Calculated properties

| crystal | symmetry | case | theory | remark | result | lab value |
|---|---|---|---|---|---|---|
| Be2CuAlTe4 | I-42m | at 1.5 GPa | r2SCAN meta-GGA | - | lattice constant a 5.790 angstrom; unit-cell parameter c 11.65 angstrom; mass per unit volume 5.266 g/cm³; average nearest-neighbor distance 2.485 angstrom; shortest Te–X distance (X in the first shell) 2.457 angstrom; longest Te bond length in the first coordination shell 2.602 angstrom | - |
| K2NaSb | F-43m | - | HSE06 hybrid DFT | - | lattice constant a 8.127 angstrom; mass per unit volume 2.759 g/cm³; average nearest-neighbor distance 3.519 angstrom | - |
| ordered Cd0.625Hg0.375S | P3m1, #156 | - | HSE06 hybrid DFT | - | lattice constant a 4.178 angstrom; unit-cell parameter c 27.18 angstrom; mass per unit volume 5.740 g/cm³; average nearest-neighbor distance 2.553 angstrom; shortest Cd–X distance (X in the first shell) 2.548 angstrom; longest Cd bond length in the first coordination shell 2.560 angstrom | - |
| B4N2PAs | R3m, #160 | uniaxial [0001] strain of -0.5% | HSE06 hybrid DFT | - | lattice constant a 2.956 angstrom; unit-cell parameter c 28.81 angstrom; mass per unit volume 4.046 g/cm³; average nearest-neighbor distance 1.703 angstrom; shortest As–X distance (X in the first shell) 1.898 angstrom; longest As bond length in the first coordination shell 2.046 angstrom | - |
| W2OF8 | C2/m, #12 | - | r²SCAN+rVV10 | doubtful: two programs disagree under rVV10 | lattice constant a 5.881 angstrom | - |
| LaPtIn3 | I4mm | +2% biaxial strain in the (001) plane | r2SCAN meta-GGA | - | lattice constant a 4.616 angstrom; unit-cell parameter c 11.71 angstrom; mass per unit volume 9.029 g/cm³; average nearest-neighbor distance 2.804 angstrom; shortest In–X distance (X in the first shell) 2.594 angstrom; longest In bond length in the first coordination shell 3.264 angstrom | - |
| TiTa2Nb3C3 | R3, #146 | - | r2SCAN meta-GGA | - | lattice constant a 5.385 angstrom; unit-cell parameter c 14.87 angstrom; mass per unit volume 9.668 g/cm³; average nearest-neighbor distance 2.174 angstrom | - |
| KZn2BO3Cl2 | R32 | - | HSE06 hybrid DFT | - | lattice constant a 4.956 angstrom; unit-cell parameter c 26.85 angstrom; mass per unit volume 2.613 g/cm³; average nearest-neighbor distance 1.905 angstrom; shortest K–X distance (X in the first shell) 3.215 angstrom; longest K bond length in the first coordination shell 3.215 angstrom | a = 4.962, c = 26.386 Å (293 K, X-ray diffraction) |
| HfSn4S6Se4 | P3m1, #156 | biaxially strained by -0.75% in the (0001) plane | r²SCAN+D3(BJ) | - | lattice constant a 3.684 angstrom; unit-cell parameter c 30.40 angstrom; mass per unit volume 5.397 g/cm³; average nearest-neighbor distance 2.605 angstrom; shortest Se–X distance (X in the first shell) 2.652 angstrom; longest Se bond length in the first coordination shell 2.669 angstrom | - |
| K2NiF4-type C2S | - | uniaxial [110] strain of +2.4% | r2SCAN meta-GGA | - | lattice constant a 3.610 angstrom; unit-cell parameter c 11.54 angstrom; mass per unit volume 3.804 g/cm³; average nearest-neighbor distance 1.940 angstrom; shortest O–X distance (X in the first shell) 1.791 angstrom; longest O bond length in the first coordination shell 1.805 angstrom | Ca2SiO4 (K2NiF4 type, I4/mmm): a = 3.564, c = 11.66 Å (synthesized at 22-26 GPa, powder X-ray diffraction); unstrained Ca2SiO4 (orthorhombic): density 2.97 g/cm³ (second of two orthorhombic forms listed) |
| ScInGaN3 | P3m1, #156 | - | r2SCAN meta-GGA | - | lattice constant a 3.177 angstrom; unit-cell parameter c 7.679 angstrom; mass per unit volume 6.715 g/cm³; average nearest-neighbor distance 2.215 angstrom; shortest In–X distance (X in the first shell) 2.294 angstrom; longest In bond length in the first coordination shell 2.312 angstrom | - |
| Sr2Ni3 | P-3m1, #164 | - | r2SCAN meta-GGA | - | lattice constant a 4.071 angstrom; unit-cell parameter c 8.699 angstrom; mass per unit volume 4.673 g/cm³; average nearest-neighbor distance 2.523 angstrom | - |